Simulation summary

DFT-PBE run on BaSn3 (P6_3/mmc, hexagonal) finished: energy of formation = -0.5 eV/atom; vs experiment: formation enthalpy = -189 kJ/mol (from Ba and grey Sn)
DFT-r2SCAN run on Sc2CrO6 (C2/c) finished: energy of formation = -2.8 eV/atom
r2SCAN+rVV10 run on Pt2SbTe (P-6m2, hexagonal) finished: energy of formation = -0.3 eV/atom
r2SCAN+rVV10 run on Na2PdCl5 (P-1, triclinic) finished: energy of formation = -1.4 eV/atom
optB86b-vdW run on BeTa2Se2 (P-3m1, trigonal) finished: energy of formation = -0.5 eV/atom
r2SCAN+rVV10 run on LuCuSe2 (P3m1, trigonal) finished: energy of formation = -1.4 eV/atom
DFT-r2SCAN run on Pt2AlTaO8 (Imm2, orthorhombic) finished: energy of formation = -1.9 eV/atom
DFT-PBEsol run on Li3NiNCl (Imm2, orthorhombic) finished: energy of formation = -0.9 eV/atom
DFT-r2SCAN run on NaLiS (P6_3/mmc, hexagonal) finished: energy of formation = -1.4 eV/atom
DFT-r2SCAN run on LiVN2 (R-3m, rhombohedral) finished: energy of formation = -0.9 eV/atom
rev-vdW-DF2 run on rhombohedral bismuth triselenide (R-3m, rhombohedral) finished: energy of formation = -0.4 eV/atom; vs experiment: formation enthalpy = -33.5 kcal/mol (298 K, high-temperature calorimetry)
r2SCAN+rVV10 run on NaSnBiAs2 (R3m, rhombohedral) finished: energy of formation = -0.3 eV/atom
DFT-PBEsol run on Li2Mg2In (R-3m, rhombohedral) finished: energy of formation = -0.2 eV/atom
DFT-PBEsol run on Ca3MgCd4Zn2 (P4/mbm, tetragonal) finished: energy of formation = -0.3 eV/atom
r2SCAN+rVV10 run on vacancy-ordered double perovskite rubidium hexaiodotellurate(IV) (P4/mnc, tetragonal) finished: energy of formation = -0.9 eV/atom
HSE06+D3 run on MoSe2 (molybdenum(IV) selenide) (R3m, rhombohedral) finished: energy of formation = -0.8 eV/atom; vs experiment: MoSe2 (P63/mmc): formation enthalpy = -234.2 kJ/mol (powder, 298.15 K, fluorine-combustion calorimetry)